Calculated properties

Fe5Ni (R-3m) (+1.6% biaxial strain in the (11-20) plane) was studied in MACE-MPA-0 (machine-learned potential), where its volume equals 13.6 Å³/atom.
PbMnAs2 (R3m) (at 4 GPa) was studied in PET-OMat-S (machine-learned potential), where its volume equals 23.0 Å³/atom.
Within MACE-MPA-0 (machine-learned potential), O3-NaCoO$_{2}$ is found to have a volume of 10.0 Å³/atom.
AgSi$_{2}$ (I4/mcm) was studied in PBEsol, where its volume equals 16.5 Å³/atom.
ZrCd$_{3}$ (Pm$\bar{3}$m) was studied in PET-MAD-S 1.6 (machine-learned potential), where its volume equals 21.1 Å³/atom. When ZrCd3 (P4/mmm) is measured, the volume is 20.99 Å³/atom (diffraction).
ReMoO$_{6}$ (P42$_{1}$2) was studied in PET-MAD-S 1.6 (machine-learned potential), where its volume equals 13.4 Å³/atom.
Mo2VN3 (P-6) was studied in PET-OMat-S (machine-learned potential), where its volume equals 10.3 Å³/atom.
Within RPBE, InCuSn$_{2}$ (Pmma) is found to have a volume of 25.8 Å³/atom.
t-HfO$_{2}$ was studied in AM05, where its volume equals 10.9 Å³/atom. When HfO2 (P21/c) is measured, the volume is 11.53 Å³/atom (diffraction).
Within PET-MAD-S 1.6 (machine-learned potential), VMo$_{3}$P$_{4}$ (Pmm2) is found to have a volume of 14.1 Å³/atom.
Within PBE, MoGeSi (I4mm) (+1.5% uniaxial strain parallel to [001]) is found to have a volume of 14.7 Å³/atom.
Ga$_{3}$B$_{3}$N$_{5}$As (P3m1) was studied in PBE+D3(BJ), where its volume equals 10.0 Å³/atom.
ordered In$_{0.75}$Ga$_{0.25}$Se$_{0.625}$S$_{0.375}$ (Pm) (biaxial ε$_{∥}$ = -0.8%, (001) plane) was studied in LDA, where its volume equals 26.1 Å³/atom.
YbTe (Fm$\bar{3}$m) was studied in r2SCAN, where its volume equals 30.9 Å³/atom. In experiments on it, the volume is 32.31 Å³/atom (diffraction).
1T-PtSe$_{2}$ (-1.2% uniaxial strain parallel to [1$\bar{1}$00]) was studied in LDA, where its volume equals 20.0 Å³/atom. Measurements on unstrained PtSe2 (P-3m1) find a volume of 20.18 Å³/atom (diffraction).
Cs3YBr6 (Fm-3m) (at 6 GPa) was studied in LDA, where its volume equals 34.6 Å³/atom.
Within PET-OMAD-S+D3(BJ) (machine-learned potential), Li2TaNbO6 (R3) (+4.5% uniaxial strain along [1-100]) is found to have a volume of 10.5 Å³/atom.
Within r2SCAN, NbMo (Pm$\bar{3}$m) is found to have a volume of 16.7 Å³/atom.
Ge-IV (pressure: 1 GPa) was studied in PBEsol, where its volume equals 20.7 Å³/atom. As measured, Ge (Fd-3m) at ambient pressure has a volume of 22.64 Å³/atom (298 K, diffraction).
RuCo3NiSi10 (Cm) (at 8 GPa) was studied in r2SCAN, where its volume equals 12.5 Å³/atom.
La$_{3}$ScO$_{6}$ (R3) was studied in SevenNet-l3i5 (machine-learned potential), where its volume equals 16.0 Å³/atom.
Within PET-OMat-S (machine-learned potential), Ba2TiSnO6 (Fm-3m) (+2.4% biaxial strain in the (001) plane) is found to have a volume of 14.3 Å³/atom.
HfPtSe$_{4}$ (P2/m) was studied in PBE+D3(BJ), where its volume equals 22.4 Å³/atom.
RbAgSe (I4/mmm) was studied in PBE, where its volume equals 42.4 Å³/atom.
Within PET-OMat-S (machine-learned potential), Fe$_{5}$B$_{2}$P (I4/mcm) is found to have a volume of 9.5 Å³/atom. As measured, it has a volume of 9.70 Å³/atom (diffraction).
Within SevenNet-l3i5+D3(BJ) (machine-learned potential), Bi2Sb2Se3Te3 (R3m) is found to have a volume of 29.7 Å³/atom.
Within SevenNet-0 (machine-learned potential), ordered Mg$_{0.4}$Zn$_{0.6}$O (R3m) (-2% uniaxial strain parallel to [0001]) is found to have a volume of 12.2 Å³/atom.
ordered NbAs$_{0.25}$P$_{0.75}$ (Pmm2) was studied in PET-OMat-S (machine-learned potential), where its volume equals 16.6 Å³/atom.
SrGa$_{2}$ (P6/mmm) was studied in rev-vdW-DF2, where its volume equals 25.5 Å³/atom.
Within PET-MAD-S 1.6 (machine-learned potential), NbP (P-6m2) (-1.5% biaxial strain in the (0001) plane) is found to have a volume of 15.7 Å³/atom.
Within revTPSS, TaAl$_{2}$ (Fm$\bar{3}$m) is found to have a volume of 19.9 Å³/atom.
ordered GaSe$_{0.75}$S$_{0.25}$ (P3m1) (biaxial ε$_{∥}$ = +1%, (0001) plane) was studied in PBE+D3, where its volume equals 24.6 Å³/atom.